Computed values

* rutile TaO2: MACE-MPA-0 (machine-learned potential) mean atomic volume 12.0 Å3/atom; vs lab value: TaO2 (I41/a): volume = 11.31 Å³/atom (diffraction)
* monoclinic SnBr4 (space group P21/c): r2SCAN+D3(BJ) distance from tin to the closest atom in its first coordination shell 2.453 Å, distance from tin to the furthest atom in its first coordination sphere 2.457 Å
* Sr2TiRuO6 (space group P4/mcc): GGA-PBE density of states N(E) averaged over approximately EF ± 0.4 eV 0.384 states/eV per atom
* tetragonal ZnSnO2 (space group P4mm), at 3 GPa: rev-vdW-DF2 relative volume change -10.67 %